First-principles data

1. Zr₃Cu₄Ga₄ (#71): r2SCAN volume 15.8 Å³ per atom
2. MgHgTe₂ (#122): r²SCANh high-frequency dielectric constant ε∞ 7.21, frequency of the softest optical mode at the Brillouin-zone center 27 cm-1, max. Gamma-point phonon frequency (incl. LO/TO splitting) 266 cm-1
3. bct Sn (#139): r²SCAN+rVV10 volume 26.9 Å³ per atom [observed: volume 29.51 Å³/atom (diffraction)]
4. SrBi₂Te₄ (#166), temperature: 600, bands: hse06, doping: 19: r²SCAN's bands fitted to HSE06's (with spin-orbit coupling) Eg used (HSE06+SOC, < 0 for band overlap) 0.33 eV
5. Ca₂TaMoO₆ (#11), start: r²SCAN: spin-polarised G₀W₀@r²SCAN (with r²SCAN+U's spin-orbit coupling added) r2SCAN+G0W0 band gap with SOC 1.87 eV, CBM exchange splitting Δex (G₀W₀/r²SCAN + SOC) 0.00 eV, energy of the lowest unoccupied d level above the conduction band minimum (G0W0 on r2SCAN, with SOC) 0.00 eV
6. InVO₄-III: r2SCAN lattice thermal conductivity along the most conductive direction at 300 K (BTE, r2SCAN) 14.86 W m⁻¹ K⁻¹
7. HfZr₅N₃ (#65): r²SCAN+rVV10 net magnetization 0.00 μ_B/atom
8. Y₆IrO₁₂ (#148): Boltzmann equation in r²SCAN coherence fraction κC/(κP + κC) at 300 K from r2SCAN BTE calculations 8.14 %, mean relative phonon linewidth at 300 K (BTE, r2SCAN) 2.05 %